* MnAuSi2 (space group P21/m): r2SCAN meta-GGA net magnetic moment μ 0.00 μB per atom
* CoF2 (space group Fm-3m): r²SCAN+U bulk modulus K 139 GPa [measured: CoF2 (P42/mnm): bulk modulus 102 GPa]
* Ti2B2O7 (space group C2/m): DD-r²SCANH computed E_gap 4.06 eV
* VNi5Si3 (space group Pnma): r2SCAN meta-GGA bulk modulus K 194 GPa
* ZnGaPS (space group Pbcn): r²SCAN+rVV10 computed E_g (direct) 2.50 eV
* LiMnOs3 (space group P-3m1): r2SCAN meta-GGA net magnetic moment μ 0.00 μB per atom
* Na3Mn2P3 (space group P21): r2SCAN meta-GGA theoretical density 2.86 g/cc, E_compound − E_competing phases 33 meV/atom, E_coh 3.11 eV per atom
* SrCd2Sb2 (space group P-3m1), (0001) surface: r²SCAN+rVV10 surface energy γ 0.52 J m⁻²
* SrCuScF6 (space group C2/m): r2SCAN meta-GGA theoretical density 4.14 g/cc, E_compound − E_competing phases 75 meV/atom, E_coh 5.22 eV per atom
* Ge2Se5 (space group I41cd): r²SCAN+rVV10 cell volume per atom 27.5 Å^3/atom
* Co4Rh5Pt (space group Amm2): r2SCAN meta-GGA theoretical density 12.03 g/cc, E_compound − E_competing phases 46 meV/atom, E_coh 5.19 eV per atom, density of states at the Fermi level 0.73 per eV per atom
* Ba2Sr2BiSbTe (space group P212121): r²SCAN+rVV10 ΔH_f -1.48 eV per atom
* Al2NbVTe6 (space group P-1): r²SCAN+rVV10 ΔH_f -0.52 eV per atom
* CaIn4S5 (space group Imm2): r²SCAN+rVV10 theoretical density 4.83 g/cc, E_compound − E_competing phases 99 meV/atom, E_coh 3.78 eV per atom, density of states at the Fermi level 0.08 per eV per atom
* CoIrO3 (space group C2/m): r²SCAN+U ΔH_f -1.00 eV per atom
* CsK2Si2NH4F20 (space group P21): r2SCAN meta-GGA cell volume per atom 14.4 Å^3/atom
* Zn2FeScO5 (space group P63/mmc): r²SCAN+U bulk modulus K 172 GPa
* MoCo (space group P21/m), (014) surface: DFT (PBEsol) surface energy γ 2.94 J m⁻²
* Ti2V3P5 (space group R-3m): r²SCAN+rVV10 largest site-resolved magnetic moment 1.26 Bohr magnetons, magnetisation μ_0M 0.00 T, magnitude of the spin polarization at the Fermi level 0.00 %, energetic preference for ferromagnetism over the lowest-lying alternative ordering -95 meV per magnetic atom
* Cd3In4Se9 (space group C2): r²SCAN+rVV10 ΔH_f -0.71 eV per atom
* V8ReGe(112) surface (space group P2/m): DFT (PBEsol) E_vac − E_F 4.72 eV
* SrLaFeWO6 (space group P21/m): r²SCAN+U net magnetic moment μ 0.00 μB per atom
* CaI2 (calcium iodide) (space group Pbcn): diffusion Monte Carlo on cohesion (with LDA's fixed nodes) cohesive energy E_coh from diffusion quantum Monte Carlo 3.40 eV per atom [measured: CaI2 (P-3m1): cohesive energy 224.7 kcal/mol]
* Co3TiS5 (space group C2/m): r²SCAN+rVV10 ΔH_f -0.79 eV per atom
* columbite titanium dioxide: r²SCAN+U bulk modulus K 231 GPa [measured: bulk modulus 258 GPa (powder)]
* BaCo8RuSi4 (space group I4/mcm): r2SCAN meta-GGA (remark: the magnetic order is undecided) largest site-resolved magnetic moment 1.66 Bohr magnetons, magnetisation μ_0M 0.53 T, magnitude of the spin polarization at the Fermi level 15 %, energetic preference for ferromagnetism over the lowest-lying alternative ordering 1 meV per magnetic atom
* NiFe2O4 (space group I212121): HSE06 hybrid DFT computed E_g (direct) 3.25 eV, theoretical density 5.34 g/cc, E_compound − E_competing phases 19 meV/atom [measured: NiFe2O4 (trevorite, Fd-3m): density 5.35 g/cm³]
* Ga5BiP4 (space group P3m1): r²SCAN+rVV10 theoretical density 5.32 g/cc, E_compound − E_competing phases 43 meV/atom, E_coh 3.56 eV per atom, density of states at the Fermi level 0.10 per eV per atom
* SbAs (antimony arsenide) (space group Pbam): r²SCAN+rVV10 shear modulus 16 GPa, modulus of elasticity 41 GPa
* CuIn2 (space group Pnma), no spin: r2SCAN meta-GGA cell volume per atom 20.1 Å^3/atom
* Nb3MnP4 (space group Pnnm): r²SCAN+rVV10 largest site-resolved magnetic moment 3.54 Bohr magnetons, magnetisation μ_0M 0.00 T, magnitude of the spin polarization at the Fermi level 0.00 %, energetic preference for ferromagnetism over the lowest-lying alternative ordering -16 meV per magnetic atom
* Li5Nb6O18 (space group P1): r2SCAN meta-GGA (remark: the magnetic order is undecided) net magnetic moment μ 0.03 μB per atom